Simulation summary

Compound; Symmetry; Case; Theory; Remark; Result; experiment
Ti3Pt3GeSi2; Imm2; neutral Ge vacancy, 36-atom cell; DFT (r2SCAN); doubtful: the moment doesn't fit the electron count, so bands are partly filled on this k-mesh; "net spin moment of the cell 0.893 μB; largest spin moment on one atom 0.172 μB"; -
rock salt calcium telluride; -; -; hybrid DFT (HSE06); doubtful: the differences between the cells may be largely numerical noise or rounding; bulk modulus 39 GPa; bulk modulus = 42 GPa (powder)
A15 V3Sb; Pm-3n; In substituting for Sb, 1 in 8; DFT (PBEsol); -; substitution energy 1.58 eV; -
β-UNiO₄; -; neutral oxygen monovacancy (next to 1 Ni and 2 U), supercell of 24 atoms; DFT (PBEsol); -; "mean outward shift of the defect site's first shell of neighbours 0.114 Å; largest shift of a host atom 0.572 Å"; -
Li5HF4; R-3m; O substituting for F (site 1 of 2), 1 in 16; DFT (PBEsol); -; "net spin moment of the cell 1 μB; largest spin moment on one atom 0.277 μB"; -
InCrO₃; Pnma, no. 62; (100) face, film thickness 5.4 Å; HISS; "not the ground state; doubtful: it includes the strain energy of another functional's geometry"; surface energy 1.75 J/m²; -
PdSe2; Pa-3; -; MACE-MPA-0 (machine-learned potential); -; "longitudinal speed of sound in a polycrystal 3.752 km/s; transverse speed of sound in a polycrystal 1.856 km/s; elastic Debye temperature 226.9 K"; -
SnGe5C2; Cm; N substituting for C (next to 2 Ge and 2 Sn), 1 in 8; DFT (LDA); doubtful: it includes the strain energy of another functional's geometry; substitution energy -1.00 eV; -
hexagonal germania; -; (10-11) face, film thickness 6.9 Å; r²SCAN+D3(BJ); -; surface energy 1.48 J/m²; -
SbAsO₃; P2₁/c, no. 14; 2D sheet, layer count 3; HSE06+D3; -; electron affinity 1.73 eV; -
Sc₂Pd₂Ga; Immm, no. 71; (001) face, film thickness 11.5 Å; hybrid DFT (HSE06); doubtful: it includes the strain energy of another functional's geometry; surface energy 1.39 J/m²; -
Mo₂CoB₂; Immm, no. 71; (100) face, film thickness 9.4 Å; DFT (PBEsol); -; surface energy 4.23 J/m²; -
CsC₂N₅; C2/c, no. 15; substitutional boron on the carbon site (2-fold site), sublattice concentration 1/8; r²SCAN+rVV10; doubtful: it includes the strain energy of another functional's geometry; substitution energy 1.90 eV; -
Hf₅TiN₆; P-6m2, no. 187; -; mBEEF; -; density of states within about 0.4 eV of the Fermi level 0.245 states/eV per atom; -
Mg3La3AuIn2; P31m; -; r²SCAN+SOC; -; density of states within about 0.4 eV of the Fermi level 0.791 states/eV per atom; -
CaMg₁₄Hf; P-6m2, no. 187; neutral magnesium monovacancy (next to 2 Hf and 10 Mg), 32-atom host supercell, chemical potentials taken from the elemental phases; DFT (PBEsol); -; defect formation energy 1.47 eV; -
KNa2ScI6; R3; neutral Na vacancy (site 1 of 2), 30-atom cell, from the pure elements; DFT (LDA); doubtful: it includes the strain energy of another functional's geometry; defect formation energy 3.48 eV; -
Zr₃MoRh₂; P-3m1, no. 164; substitutional gold on the rhodium site (site 1 of 3), sublattice concentration 1/12; DFT (PBEsol); -; substitution energy 0.76 eV; -
Cu₂ZrTe₃; C2/m, no. 12; -; HSEsol; doubtful: the average over energy may be far from the value at the Fermi level itself, and can even change the other way; density of states within about 0.4 eV of the Fermi level 0.030 states/eV per atom; -
CoPd₄Pt₄; Cm, no. 8; -; OFR2; -; "density of states within about 0.4 eV of the Fermi level 1.201 states/eV per atom; spin polarisation near the Fermi level -15.80 %; largest spin moment on one atom 2.170 μB"; -
KHSe₃; P-1, no. 2; (001) face, film thickness 12.6 Å; hybrid DFT (HSE06); -; theoretical band gap 1.83 eV; -
Ta₄Co₅; -; thin (100)-oriented layer, thickness ≈ 12 Å, indexed as {110} in the underlying cubic cell, Ni substituted for the outermost Co; rev-vdW-DF2; -; density of states within about 0.2 eV of the Fermi level 1.078 states/eV per atom; -
Bi₂S₂Se; Immm, no. 71; (010) face, film thickness 5.5 Å; N12-SX; -; theoretical band gap 2.02 eV; -
BaAg4As2; P42/mnm; (001) surface, 4.3 Å film; hybrid DFT (HSE06); -; ionization potential 3.17 eV; -
Sc₃Pt₂Ag₃; P31m, no. 157; neutral silver monovacancy, 24-atom host supercell, chemical potentials taken from the elemental phases; PET-OMAD-S (machine-learned potential); -; defect formation energy 1.33 eV; -
Ga₃Al₂N₂P₃; Cm, no. 8; (010) face, film thickness 7.1 Å; DFT (PBEsol); -; surface energy 0.89 J/m²; -
cristobalite-like GeSe2; I-42d; Rh substituting for Ge, 1 in 10; hybrid DFT (HSE06); doubtful: the run may have ended in a false, metastable or unconverged electronic or spin state; "theoretical widest gap near the Fermi level 0.343 eV; theoretical gap between filled and empty levels 0.343 eV"; undoped GeSe2 (amorphous): optical gap = 2.24 eV (298 K, approximate)
AuCu; P-3m1, no. 164; substitutional cobalt on the copper site, sublattice concentration 1/18; DFT (LDA); -; "density of states within about 0.4 eV of the Fermi level 0.396 states/eV per atom; spin polarisation near the Fermi level -22.31 %; largest spin moment on one atom 1.430 μB"; -
HfOsP; P31m, no. 157; substitutional selenium on the phosphorus site (next to 6 Hf and 3 Os), sublattice concentration 1/9; DFT (r2SCAN); -; substitution energy 2.02 eV; -
BiTeSeCl₄; P-1, no. 2; -; HSE06+D3; -; mean distance from Se to its 2 nearest neighbours 2.483 Å; -
HfCu2Si2; I4/mmm; (100) surface, 7.4 Å film; HLE17; -; density of states within about 0.2 eV of the Fermi level 0.583 states/eV per atom; -
Cd3Zn2S2Te3; R3m; -; PET-MAD-S 1.6+D3(BJ) (machine-learned potential); -; energy of formation -0.62 eV per atom; -